Sr2CaF6 (Immm, no. 71); SevenNet-l3i5 (machine-learned potential); shear modulus (Hill average): 31.95 GPa; Young's modulus (Hill average): 83.81 GPa
K4SbTaO6 (P3, no. 143); GGA-PBE; shear modulus (Hill average): 12.61 GPa; Young's modulus (Hill average): 33.99 GPa; elastic constant C11: 73.07 GPa; elastic constant C12: 37.56 GPa; elastic constant C13: 1.51 GPa
Co2AgTi (P-6m2, no. 187); EAM (force field); shear modulus (Hill average): 46.93 GPa; Young's modulus (Hill average): 126.1 GPa; elastic constant C11: 202.4 GPa; elastic constant C12: 118.5 GPa; elastic constant C13: 87.17 GPa; elastic constant C33: 219.2 GPa
HfSe2 (hafnium diselenide) (P63/mmc, no. 194); PBE+D3(BJ); shear modulus (Hill average): 18.58 GPa; Young's modulus (Hill average): 48.17 GPa; energy relative to the P21/c structure: 67.11 meV/atom
SnSi2Ge3 (C222); PET-OMat-S (machine-learned potential); shear modulus (Hill average): 41.30 GPa; Young's modulus (Hill average): 100.7 GPa
Mg4PbSiO8 (F-43m, no. 216); GGA-PBEsol; shear modulus (Hill average): 67.67 GPa; Young's modulus (Hill average): 176.2 GPa; elastic constant C11: 216.6 GPa; elastic constant C12: 114.1 GPa; elastic constant C44: 81.53 GPa
Ga2AlP2Sb (P3m1, no. 156), on the lattice of Ga2AlAs2Sb; GGA-PBEsol; shear modulus (Hill average): 36.50 GPa; Young's modulus (Hill average): 87.62 GPa; elastic constant C11: 100.4 GPa; elastic constant C12: 26.78 GPa; elastic constant C13: 17.84 GPa; elastic constant C33: 112.9 GPa
zinc-blende gallium arsenide; GGA-PBE; shear modulus (Hill average): 39.58 GPa; Young's modulus (Hill average): 97.91 GPa; elastic constant C11: 99.33 GPa; elastic constant C12: 43.35 GPa; elastic constant C44: 49.93 GPa; Poisson's ratio (Hill average): 0.237; vs experimental value: shear modulus = 48.7 GPa, Young's modulus = 118 GPa, C11 = 119 GPa (cubic, 298 K), C12 = 53.8 GPa (zincblende, 300 K, recommended value), C44 = 59.4 GPa (zinc blende, 300 K), Poisson's ratio = 0.24
Ba2ZrSnS6 (P4/mmm, no. 123); MACE-MPA-0 (machine-learned potential); shear modulus (Hill average): 27.85 GPa; Young's modulus (Hill average): 71.60 GPa; elastic constant C11: 111.2 GPa; elastic constant C12: 29.86 GPa; elastic constant C13: 30.65 GPa; elastic constant C33: 97.01 GPa
rutile hafnium oxide; CHGNet 0.3.0 (machine-learned potential); shear modulus (Hill average): 84.34 GPa; Young's modulus (Hill average): 223.9 GPa; elastic constant C11: 267.7 GPa; elastic constant C12: 188.8 GPa; elastic constant C13: 165.5 GPa; elastic constant C33: 381.2 GPa; vs experimental value: HfO2 (P21/c): shear modulus = 109.2 GPa (powder, sonic resonance at room temperature); HfO2 (monoclinic, P21/c): Young's modulus = 240 GPa (298 K)
fcc copper; EAM (force field); shear modulus (Hill average): 47.99 GPa; Young's modulus (Hill average): 129.0 GPa; elastic constant C11: 170.1 GPa; elastic constant C12: 121.8 GPa; elastic constant C44: 75.84 GPa; Poisson's ratio (Hill average): 0.344; vs experimental value: shear modulus = 46 GPa (298 K, annealed), Young's modulus = 125 GPa (annealed), C11 = 168.4 GPa (single crystal, 300 K), C12 = 121.4 GPa (single crystal, 300 K), C44 = 75.4 GPa (at room temperature, by averaging published measurements, on single crystals), Poisson's ratio = 0.34 (isotropic)
YIn3Al2N6 (Cm, no. 8); PET-OMAD-S (machine-learned potential); shear modulus (Hill average): 55.53 GPa; Young's modulus (Hill average): 147.9 GPa
Ru7Co (P4/mmm, no. 123); MACE-MPA-0 (machine-learned potential); shear modulus (Hill average): 189.0 GPa; Young's modulus (Hill average): 468.9 GPa; Poisson's ratio (Hill average): 0.241; longitudinal speed of sound in a polycrystal: 6.888 km/s; transverse speed of sound in a polycrystal: 4.025 km/s; elastic Debye temperature: 556.2 K
SrCaNCl (R3m, no. 160); GGA-PBE; shear modulus (Hill average): 32.00 GPa; Young's modulus (Hill average): 79.72 GPa; elastic constant C11: 104.3 GPa; elastic constant C12: 33.23 GPa; elastic constant C13: 25.21 GPa
CSi3 (P3m1, no. 156); PET-MAD-S 1.6 (machine-learned potential); shear modulus (Hill average): 72.48 GPa; Young's modulus (Hill average): 179.5 GPa; elastic constant C11: 175.0 GPa; elastic constant C12: 49.58 GPa; elastic constant C13: 74.53 GPa; elastic constant C33: 339.8 GPa
VMo3Ge4Si4 (Imm2); SevenNet-0 (machine-learned potential); shear modulus (Hill average): 56.19 GPa; Young's modulus (Hill average): 152.6 GPa; Poisson's ratio (Hill average): 0.358; longitudinal speed of sound in a polycrystal: 5.942 km/s; transverse speed of sound in a polycrystal: 2.798 km/s; elastic Debye temperature: 386.2 K
wurtzite ZnS (P63mc); MACE-MPA-0+D3(BJ) (machine-learned potential); shear modulus (Hill average): 30.39 GPa; Young's modulus (Hill average): 80.64 GPa; elastic constant C11: 123.2 GPa; elastic constant C12: 64.49 GPa; elastic constant C13: 45.16 GPa; elastic constant C33: 142.3 GPa; vs experimental value: shear modulus = 33.3 GPa (single crystal), Young's modulus = 87.3 GPa (single crystal), C11 = 131.2 GPa, C12 = 59 GPa (single crystal, ultrasonic), C13 = 50.9 GPa, C33 = 140 GPa (single crystal, ultrasonic)
AlSb (aluminum antimonide) (Cmcm, no. 63); PET-OMat-S (machine-learned potential); shear modulus (Hill average): 10.60 GPa; Young's modulus (Hill average): 29.02 GPa; energy relative to the wurtzite structure: 170.5 meV/atom; vs experimental value: AlSb (F-43m): shear modulus = 31.9 GPa, Young's modulus = 83 GPa (polycrystal, 298 K)
MgFe6Ga6 (P6/mmm, no. 191); MACE-MPA-0 (machine-learned potential); shear modulus (Hill average): 60.16 GPa; Young's modulus (Hill average): 153.1 GPa; elastic constant C11: 207.0 GPa; elastic constant C12: 94.83 GPa; elastic constant C13: 39.12 GPa; elastic constant C33: 248.8 GPa
GaAlN2 (P3m1); PW91; shear modulus (Hill average): 109.0 GPa; Young's modulus (Hill average): 271.6 GPa; elastic constant C11: 334.3 GPa; elastic constant C12: 114.6 GPa; elastic constant C13: 85.70 GPa
cubic perovskite strontium stannate; GGA-PBEsol; shear modulus (Hill average): 96.92 GPa; Young's modulus (Hill average): 239.6 GPa; elastic constant C11: 308.8 GPa; elastic constant C12: 72.71 GPa; elastic constant C44: 84.94 GPa
InSb3Se2Te4 (Pm, no. 6); PET-OMat-S+D3(BJ) (machine-learned potential); shear modulus (Hill average): 17.89 GPa; Young's modulus (Hill average): 46.82 GPa
IrCu2 (P-3m1, no. 164); PET-OMAD-S (machine-learned potential); shear modulus (Hill average): 87.97 GPa; Young's modulus (Hill average): 231.8 GPa; elastic constant C11: 385.3 GPa; elastic constant C12: 167.8 GPa; elastic constant C13: 120.0 GPa; elastic constant C33: 334.4 GPa
CsPbClBr2 (P4/mmm); SevenNet-l3i5 (machine-learned potential); shear modulus (Hill average): 7.87 GPa; Young's modulus (Hill average): 20.71 GPa; elastic constant C11: 42.47 GPa; elastic constant C12: 6.92 GPa; elastic constant C13: 6.55 GPa; elastic constant C33: 43.22 GPa